First-principles data

- tetragonal WFe3Si2 (tungsten iron silicide) (P4/mmm): DFT-PBEsol volume 11.1 Å³/atom
- triclinic C4H20B4F2N2O6 (P-1), at p = 3 GPa: rVV10 volume 7.2 Å³/atom
- hcp La (P63/mmc): DFT-HSE06 volume 39.4 Å³/atom; vs experimental value: La (Fm-3m): volume = 37.30 Å³/atom (diffraction)
- orthorhombic Ta-W-Ru-Ni compound TaWRuNi5 (Amm2): DFT-HSE06 volume 12.1 Å³/atom
- CoRu5Sn6 (C2/m), -2.4% biaxial strain in the (001) plane: DFT-HSE06 (remark: doubtful) volume 18.8 Å³/atom
- orthorhombic Mo-Co compound MoCo5 (Cmmm): DFT-PBEsol volume 10.9 Å³/atom
- tetragonal LiAgAl2Se4 (lithium silver aluminum selenide) (I-42m): DFT-HSE06 volume 23.7 Å³/atom
- trigonal Ba-La-Co-Ru compound Ba3La6CoRu2 (P-31m): DFT-PBEsol volume 35.5 Å³/atom
- Bi2GeN (P63/mmc): DFT-PBEsol volume 20.9 Å³/atom
- C4H12Br4FeAs (F-43m): HSE06+D3 volume 15.8 Å³/atom
- RuIrNi2Al4 (Pmm2): DFT-PBEsol volume 12.6 Å³/atom
- cubic PdP2 (palladium phosphide) (Pa-3): PET-MAD-S 1.6 (machine-learned potential) volume 15.8 Å³/atom
- tetragonal Mg-Gd-Pd compound Mg2GdPd (I4/mmm): DFT-r2SCAN volume 20.6 Å³/atom
- tetragonal Pd6CoSi7 (palladium cobalt silicide) (P4/mmm): PET-OMat-S (machine-learned potential) volume 13.8 Å³/atom
- rhombohedral Rb2Sn2O3 (rubidium tin oxide) (R-3m): DFT-PBEsol volume 22.9 Å³/atom; vs experimental value: volume = 23.07 Å³/atom (diffraction)
- MnPbTeO6 (P312): DFT-r2SCAN (remark: not the ground state) volume 13.6 Å³/atom